| Formula | Symmetry | System | lab value | Functional | Remark | Result |
|---|---|---|---|---|---|---|
| alpha-Ca2SiO4 | No. 164 | (02-21) slab | - | r²SCAN | may be polar | specific surface energy 1.2 J/m2 |
| Sc2SrO4 | No. 62 | (410) slab | - | r²SCAN | - | specific surface energy 1.4 J/m2 |
| HfTi3N4 | Cmmm | - | - | r²SCAN | - | bulk elastic modulus 285 GPa |
| Zn2AuCa2P3 | No. 194 | - | - | r²SCAN | - | bulk elastic modulus 76 GPa |
| CuMg3Sc4 | No. 123 | - | - | r²SCAN | - | crystal density 3.00 g cm⁻³; decomposition energy (negative if stable) 19 meV per atom; energy of cohesion 3.22 eV per atom; electronic density of states at the Fermi level N(EF) 0.77 per eV per atom |
| Cu4Sr3 | No. 63 | - | - | r²SCAN | - | rigidity modulus 18 GPa; Young's modulus E 47 GPa |
| delafossite LuAgO2 | R-3m | (01-12) surface | - | r²SCAN | - | valence band maximum below the vacuum level 5.3 eV |
| ordered SnTe0.75S0.25 | No. 31 | - | - | r2SCAN+rVV10 | - | crystal density 5.98 g cm⁻³; decomposition energy (negative if stable) 48 meV per atom; energy of cohesion 3.32 eV per atom |
| Tl2HgSnTe4 | I-42m | - | - | r²SCAN | - | bulk elastic modulus 23 GPa |
| double perovskite AgCs2AsCl6 | - | - | - | r2SCAN+rVV10, averaged at 300 K | - | mean hole effective mass mh* 0.42 m0 |
| MnLi2F6 | No. 136 | - | - | r2SCAN+U | - | formation energy per atom -2.9 eV per atom |
| ilmenite-type ZnSiO3 | - | - | - | r²SCAN | - | r2SCAN phonon thermal conductivity in the a direction at 300 K from Boltzmann transport theory 14.60 W/m·K; phonon thermal conductivity along b at 300 K from r²SCAN Boltzmann transport calculations 14.60 W/m·K; c-axis κ_lat at 300 K from first-principles Boltzmann transport (r²SCAN) 8.47 W/m·K; cutoff MFP giving half of the total lattice thermal conductivity at 300 K by the BTE with the r2SCAN meta-GGA 47.6 nm; directionally averaged lattice thermal conductivity κl at 300 K for a monoisotopic composition (Peierls–Boltzmann equation, r2SCAN) 12.86 W/m·K; Γ_4ph/Γ_total of heat-carrying phonons at 300 K (r2SCAN, BTE) 8.4 % |
| Ag2GeTe2S | No. 36 | - | - | r2SCAN+rVV10 | - | crystal density 5.80 g cm⁻³; decomposition energy (negative if stable) 57 meV per atom; energy of cohesion 3.16 eV per atom |
| Bi4O4Se3 | Amm2 | - | - | HSE06 | - | calculated direct band gap 1.63 eV |
| ZrHf2N | No. 65 | - | - | r²SCAN | - | total magnetic moment per atom 0.0 μB/atom |
| CrTiSi4 | No. 3 | - | - | r²SCAN | - | rigidity modulus 143 GPa; Young's modulus E 331 GPa |
| NiAsO4 | No. 109 | - | - | r2SCAN+U | - | average volume per atom 9 Å³ per atom |
| TaMn2Se6 | No. 12 | - | - | HSE06 | - | calculated band gap 0.0 eV |
| rock salt SnSe | - | - | - | Meep, on r2SCAN+rVV10 | - | wire-grid polarizer extinction ratio at 193 nm 7.4 dB; TM transmittance of the wire-grid polarizer at 193 nm 21 % |
| Cd2La | No. 191 | - | - | r²SCAN | - | frequency of the lowest Γ-point optical mode 74 1/cm; maximum zone-center phonon frequency without the nonanalytic correction 134 1/cm |
| Fe3Si | No. 123 | - | Fe3Si (Fm-3m): formation enthalpy = -80.39 kJ/mol (298 K, calorimetry by Körber and Oelsen) | r²SCAN | - | formation energy per atom -0.1 eV per atom |
| WCaO4 | No. 88 | - | - | r²SCAN | - | maximum directional lattice thermal conductivity at 300 K from the Boltzmann transport equation with r2SCAN 2.93 W/m·K |
| TiGeSb | No. 129 | - | - | the Boltzmann equation for a metal (r2SCAN, scaled by Ziman's formula, with PBEsol's spin-orbit correction) | - | ρph(77 K) from Ziman's formula (r2SCAN, with any SOC correction) 3.44 μΩ·cm |
| dolomite (CaMgC2O6) | - | element: C | - | r2SCAN-L | - | absolute isotropic shielding of ¹³C averaged over sites 10.2 ppm; between-site spread of carbon-13 nuclear magnetic shielding 0 ppm |
| ordered InAs0.5P0.5 | No. 115 | - | - | G0W0 with spin-orbit coupling | - | calculated band gap 0.7 eV |
| AlCu2BS4 | No. 82 | temperature: 300, mass of: Cu, mass: 27.0 | - | Boltzmann equation in r2SCAN+rVV10, with Cu's mass set to 27 | - | directionally averaged κL at 300 K from the r2SCAN phonon BTE with one element's mass altered 11.82 W/m·K; largest principal value of the r2SCAN BTE lattice thermal conductivity tensor at 300 K with the mass of one element artificially altered 12.64 W/m·K; lattice thermal conductivity along the least conductive direction at 300 K (BTE, r2SCAN, one element's atomic mass modified) 11.40 W/m·K; r2SCAN-BTE phonon thermal conductivity anisotropy factor (highest/lowest direction) at 300 K after changing the atomic mass of one element 1.11; mean phonon thermal conductivity of the isotopically pure crystal at 300 K from the Boltzmann transport equation in r2SCAN, with the mass of one element altered 11.89 W/m·K; r²SCAN BTE mode-averaged phonon linewidth normalized by frequency at 300 K with mass substitution on one element 1.70 % |
| TiCuAgTe3 | No. 12 | - | - | r2SCAN+rVV10 | - | rigidity modulus 23 GPa; Young's modulus E 59 GPa |
| Ba4Bi2O | I4mm | - | - | derived from AMSET without the carriers' screening of phonons (r2SCAN's bands fitted to HSE06's, with spin-orbit coupling), and from the phonons' Boltzmann equation (r2SCAN) | - | maximum p-type thermoelectric figure of merit at 600 K (κL scaled from 300 K) 0.351 |
| huntite-type NdGa3B4O12 | - | - | - | r2SCAN with the gap of HSE06, with independent particles | - | thin-film extinction coefficient (k) at λ = 193 nm 0.00; film refractive index at 193 nm 2.04 |
| Ag5La4Ba | No. 123 | - | - | r²SCAN | - | bulk elastic modulus 47 GPa |
| CaRbIBr2 | No. 99 | - | - | r2SCAN+rVV10 | - | rigidity modulus 10 GPa; Young's modulus E 26 GPa |
| Mo13Ti3 | No. 38 | - | - | r2SCAN+rVV10 | - | intermediate principal plasma energy normalized to the largest 1; integrated solar absorptance A_sol of an optically flat surface 33 %; visible light transmittance of a film 10 nm thick 15 %; localised surface plasmon Q factor (−ε1/ε2) for 633 nm light 0.14; R at 633 nm 62 %; polarization-dependent reflectance difference (633 nm) 2 points |